Simulation summary

Compound  Space group  measured  Functional  Average volume per atom [A^3/atom]
V4Ir2CN  P-3m1  -  r²SCAN  11.3
Pd5AgAl6  P2/m  -  r²SCAN  14.5
NiH2P2O6·6H2O  P2_1/c  volume 9.17 Å³/atom (223 K, diffraction)  r2SCAN+U+rVV10  8.7
Fr2NpF6  P-3m1  -  r2SCAN+U  22.0
TaV5Rh2  P-4m2  -  r²SCAN  14.0
La2AgAl6Si4  R-3m  -  r²SCAN  21.0
C5H12BaCl2O11P2  C2/m  volume 11.50 Å³/atom (120 K, diffraction)  r2SCAN+rVV10  11.2
monoclinic Pb3(PO4)2  C2/c  volume 13.72 Å³/atom (diffraction)  r2SCAN+rVV10  13.7
Zr2Ir5Sn  Pbam  -  r²SCAN  16.3
RaPd(IO3)4  P1  -  r²SCAN  17.4
PdAg3Au2  P6/mmm  -  r²SCAN  17.2
Ni5AuAl4  P4/mmm  -  r²SCAN  12.2
GdCd4O(BO3)3  Cm  volume 12.04 Å³/atom (293 K, diffraction)  r²SCAN  12.0
C9H18ClN  P2_1  -  r2SCAN+rVV10  8.1
Zr7Co2Pt2  Imm2  -  r²SCAN  19.7
Mo5Re24  I-43m  -  r²SCAN  15.2
Ba2RhZn2  C2/m  -  r²SCAN  29.6
C12H18Dy2N2NiO20  P-1  -  r2SCAN+U+rVV10  10.4
K2Dy4Cu4S9  C2/m  volume 21.20 Å³/atom (diffraction)  r²SCAN  21.1
Y2CuAuAl6  P4mm  -  r²SCAN  18.8
BaCe2CuS5  I4/mcm  -  r²SCAN  22.5
Ni4GeSi  P4mm  -  r²SCAN  11.7
Na2SnCl6 (sodium hexachlorostannate)  P2_1/c  -  r2SCAN+rVV10  24.1
Ba2FeSnO6  Fm-3m  -  r2SCAN+U  13.3
Ca5Al5Sn  P-6m2  -  r²SCAN  25.3
ScZnSn  P6_3/mmc  -  r²SCAN  19.8
C12H13O9Rb  P-1  -  r2SCAN+rVV10  9.1
NaMnIn2Cl5  Cmc2_1  -  r2SCAN+U+rVV10  26.0
HfTa4Nb  P-3m1  -  r²SCAN  18.6
TlHg2InCl4  P1  -  r2SCAN+rVV10  29.3
CuMnBr5  C2/c  -  r2SCAN+U+rVV10  26.9
Ba4Ga2Al3  C2/m  -  r²SCAN  32.6